At the DFT-LDA level, CdHgZn$_{2}$S$_{4}$ in No. 160 shows a minimum optical phonon frequency ω$_{min}$ at the Γ point (imaginary modes negative) of 28.10 cm^-1. At the GGA-PBEsol level, Au$_{2}$InAlS$_{2}$Se$_{2}$ in No. 5 shows a transverse elastic wave velocity in the polycrystal of 1.238 km/s and a Debye temperature from elastic constants of 144.8 K. At the r²SCAN level, Ag2HgGeS3Te in Cm (-1.5% biaxial strain in the (001) plane) shows a cell parameter a of 8.217 Å, a b lattice parameter of 7.922 Å, a lattice parameter c of 7.254 Å, a theoretical density of 5.989 g/cm^3, a mean nearest-neighbour distance of 2.400 Å and a d$_{min}$(Hg–first shell) of 2.607 Å. At the B3LYP level, Rb2NaGaI4 in P2/m shows a computed smallest valence-to-conduction band gap at the same k-point of 4.391 eV. According to GGA-PBEsol, Nowotny–Juza LiMgAs has a directionally averaged lattice thermal conductivity κ$_{L}$ at 300 K of 9.847 W/m·K and a lattice thermal conductivity (κ$_{xx}$ + κ$_{yy}$ + κ$_{zz}$)/3 at 300 K with one isotope per element of 10.04 W/m·K. As measured, KTbS2 (R-3m) has a volume of 25.94 Å³/atom (295 K, diffraction). According to r²SCAN, KTbS2 in R-3m has a V/N of 26.1 Å^3/atom. According to PET-OMat-S (machine-learned potential), Ga$_{4}$Al$_{2}$N$_{3}$As$_{3}$ in No. 115 has an elastic stiffness constant C$_{44}$ of 58.67 GPa, a Poisson's ratio (Voigt–Reuss–Hill average) of 0.261, an estimated Vickers hardness (empirical correlation) of 8.125 GPa, an aggregate compressional wave velocity V$_{P}$ of 5.794 km/s, a transverse elastic wave velocity in the polycrystal of 3.295 km/s and a Debye temperature from elastic constants of 426.3 K. According to rev-vdW-DF2, SrRh$_{2}$Sn$_{2}$ in No. 139 has an enthalpy of formation of -0.36 eV atom⁻¹. According to GGA-PBEsol, Cs3NaMoWO8 in P3m1 (remark: doubtful) has an average electron effective mass of 5.83 m_e. According to r²SCAN+rVV10, LaHf$_{2}$NbO$_{8}$ in No. 82 has a V/N of 12.3 Å^3/atom. According to GGA-PBEsol, Te in Pm-3m (remark: doubtful) has a bulk resistivity at room temperature of 16.1 uOhm cm. At the HSE06+D3 level, PS in No. 15 shows a computed smallest valence-to-conduction band gap at the same k-point of 3.201 eV. At the evGW@r²SCAN level, AuC$_{2}$N$_{3}$ in No. 63 shows a computed smallest valence-to-conduction band gap at the same k-point of 4.875 eV. According to HSE, Zr$_{2}$CdN in No. 63 has a minimum optical phonon frequency ω$_{min}$ at the Γ point (imaginary modes negative) of 61.09 cm^-1. At the WC level, BaPdHgGa in No. 160 (remark: without LO-TO splitting) shows a top zone-centre optical mode of 180 cm^-1. According to r²SCAN, Sc$_{2}$HfO$_{2}$ in No. 71 (in the unit cell of Sc$_{2}$HfN$_{2}$) has a mean nearest-neighbour distance of 2.243 Å and an average of the 6 shortest interatomic distances from the O site of 2.250 Å.